Simulation summary

## PtS2 (P-3m1), -1% biaxial strain in the (0001) plane
GFN1-xTB (tight binding) results
volume: 16.1 Å³ per atom
experiment: unstrained PtS2 (P-3m1): volume 18.26 Å³/atom (diffraction)

## TiZrHf₂N₄ (R3m)
GGA-PBEsol results
volume: 11.0 Å³ per atom

## ordered Ga₀.₇₅Al₀.₂₅P (P3m1)
PBE+D3 results
volume: 20.9 Å³ per atom

## AlGaIn₂S₆ (R3), 4 GPa
PET-OMAD-S+D3(BJ) (machine-learned potential) results
volume: 18.3 Å³ per atom

## CuAu-I ordered In₀.₅Ga₀.₅As (P4̄m2), 1.5 GPa
DFT-LDA results
volume: 24.3 Å³ per atom

## Zr2Tl3Al3 (P-4m2)
PET-OMAD-S (machine-learned potential) results
volume: 20.2 Å³ per atom

## CuPt-ordered GaP₀.₅As₀.₅
MACE-MPA-0 (machine-learned potential) results
volume: 22.2 Å³ per atom

## BeCdSSe (P3m1)
MACE-MPA-0 (machine-learned potential) results
volume: 21.5 Å³ per atom

## VTi₃Si₂Ge₂ (Pmmm), -0.8% isotropic strain within the (001) plane
r²SCAN results
volume: 14.7 Å³ per atom

## HfCe₃O₈ (C2/m)
MACE-MPA-0+D3(BJ) (machine-learned potential) results
volume: 12.7 Å³ per atom

## ordered W₀.₅Mo₀.₅O₃ (P4cc)
GGA-PBE results
volume: 14.0 Å³ per atom

## NbTiN₂ (C2/m), uniaxial [010] strain of +0.75%
GGA-PBEsol results
volume: 9.9 Å³ per atom

## BiSn (P6₃/mmc)
PET-OMat-S (machine-learned potential) results
volume: 33.6 Å³ per atom

## InSbSe₃ (R3m), 2 GPa
GGA-PBEsol results
volume: 23.5 Å³ per atom

## BiInCu₃Ni₃ (Pm), +1% isotropic strain within the (001) plane
GGA-PBEsol results
volume: 13.8 Å³ per atom

## Ga₂InAs₃ (P3m1), 1.5 GPa
GGA-PBEsol results
volume: 24.0 Å³ per atom

## trigonal Te (P3221), +0.8% uniaxial strain along [1-100]
revPBE results
volume: 36.9 Å³ per atom
experiment: unstrained Te (P3121): volume 33.94 Å³/atom (diffraction)

## ordered HgSe₀.₂₅Te₀.₇₅ (R3̄m)
GGA-PBE results
volume: 27.8 Å³ per atom

## MgZnF4 (I41/amd), at 5 GPa
GGA-PBE results
volume: 10.2 Å³ per atom

## AgCsO (I4/mmm), I4/m before relaxation
GGA-PBEsol results
volume: 26.3 Å³ per atom
experiment: volume 26.96 Å³/atom (diffraction)

## ordered In₀.₆Ga₀.₄Sb (R3m)
MACE-MPA-0 (machine-learned potential) results
volume: 33.6 Å³ per atom

## NbP (I4₁md)
AM05 results
volume: 15.4 Å³ per atom

## NbMoSe₄ (P6̄m2)
PBE+D3(BJ) results
volume: 20.4 Å³ per atom

## NiAs-type SnAu, 1 GPa
GGA-PBEsol results
volume: 22.3 Å³ per atom
experiment: SnAu (P63/mmc) at ambient pressure: volume 22.35 Å³/atom (diffraction)